α-CdSO4 [Pmn21] by optB88-vdW => volume 12 Å³ per atom; vs measured: volume 12.12 Å³/atom (diffraction)
tetragonal lanthanum copper oxytelluride [No. 129] by DFT (PBEsol) => volume 20 Å³ per atom